crystal; space group; system; functional; remark; result; experimental value
Ni3Ta4; P6/mmm; -; PBEsol; -; "mass density 14.88 g/cc; ΔE vs. competing phases 54 meV atom⁻¹; electronic DOS g(E_F) 0.93 per eV per atom"; -
HfSc4N4; I4/m; -; PBEsol; -; E_f -1.84 eV atom⁻¹; -
Th2CH2; P-3m1; -; r2SCAN; -; "Wulff shape elongation 1; flatness of the minimum-surface-energy crystal shape 1.57; percentage area of the main crystallographic form in the equilibrium habit 60 %; ⟨γ⟩_Wulff 1.09 J/m^2; E_form (5 nm NP) -0.482 eV atom⁻¹; degree of sphericity of the equilibrium crystal habit 0.85"; -
CoFeP; Pnma; -; revTPSS; -; V/N 10.4 Å³/atom; -
Ga2ZnSiAs4; I-42m; -; HSE06; -; "calculated E_g (direct) 1.76 eV; calculated E_gap with SO coupling 1.63 eV"; -
Sc3BO6; Cmc2_1; -; r2SCAN; -; V/N 10.1 Å³/atom; -
orthorhombic LaInO3; Pnma; (120) surface; r2SCAN; -; surface energy per unit area 1.31 J/m^2; -
Nd2ZnPtO6; P21/c; -; r2SCAN; -; bulk modulus B 178 GPa; -
Ag3BaF6; Cmmm; -; r2SCAN; the magnetic order is undecided; magnetization M 0.10 μB per atom; -
TmRu3B2; P6/mmm; -; r2SCAN; -; bulk modulus B 242 GPa; -
Hf7CaSrO16; R3; neutral oxygen vacancy (V_O); r2SCAN; -; change in total supercell magnetisation on introducing a vacancy 0.00 μB; -
Au2TeS; Cm; -; HSE06; -; calculated bandgap energy 0.00 eV; -
In31SbO48; R3; no spin; r2SCANh; -; E_f -1.80 eV atom⁻¹; -
ZnSr2TeO6; C2/m; -; HSE06; -; calculated E_g (direct) 3.46 eV; band gap 4.14 eV (powder, 298 K, diffuse reflectance)
Co8AuGe8Te7; P1; -; r2SCAN; -; "shear elastic modulus 69 GPa; Young's modulus 171 GPa"; -
Zr27BC27; P3m1; no spin; r2SCAN; -; E_f -0.94 eV atom⁻¹; -
HgLiAsO4; C2; -; r2SCAN; -; E_f -1.34 eV atom⁻¹; -
MgP2O6; C2/c; -; HSE06; -; calculated bandgap energy 7.78 eV; -
SmKSe2; R-3m; -; r2SCAN+rVV10; -; V/N 29.6 Å³/atom; -
MgAg2GeO4; Pc; -; r2SCAN; -; "shear elastic modulus 19 GPa; Young's modulus 53 GPa"; -
Li2FePd3; Cmmm; -; r2SCAN; -; magnetization M 0.67 μB per atom; -
W2AgYO8; C2/m; -; r2SCAN; -; V/N 12.7 Å³/atom; -
AlV; Cmmm; -; r2SCAN; -; "mass density 4.45 g/cc; ΔE vs. competing phases -4 meV atom⁻¹; cohesive energy (E_coh) 4.44 eV atom⁻¹; electronic DOS g(E_F) 0.37 per eV per atom"; -
Sn2Ba3O7; I4/mmm; -; r2SCAN; -; ε_elec from r2SCAN 4.12; -
Gd2Mo3O12; C2/c; -; r2SCAN+U+rVV10; -; "hole effective mass in the lightest direction 6.62 m0; effective hole mass m_h* along the direction of largest mass 12.71 m0; absolute VBM offset between spin channels 0.01 eV; separation ΔE between the top valence band and the next lower band at the hole band edge 0.09 eV"; -
ZrSe3; P2_1/m; (001) surface plane; the study of adsorption in HSE06 (starting from r2SCAN+rVV10's structures); at this coverage; HSE06 adsorption energy of H 0.87 eV; -
Ba2P2Se6; P2_1/c; -; r2SCAN; -; "mass density 4.54 g/cc; ΔE vs. competing phases -71 meV atom⁻¹; cohesive energy (E_coh) 3.81 eV atom⁻¹"; -
Mn2Ge3O8; C2/m; -; r2SCAN+U; -; calculated bandgap energy 2.29 eV; -
Sr2Zr7O16; R-3; -; DD-r2SCANH with spin-orbit coupling; -; calculated bandgap energy 6.54 eV; -
In5As3Se3; Pmm2; (110) surface plane; r2SCAN; -; surface energy per unit area 0.57 J/m^2; -
TaTi2C2; C2/c; -; PBEsol; -; magnetization M 0.00 μB per atom; -
Te5O4F22; I4_1/a; -; r2SCAN+rVV10; -; "shear elastic modulus 7 GPa; Young's modulus 18 GPa"; -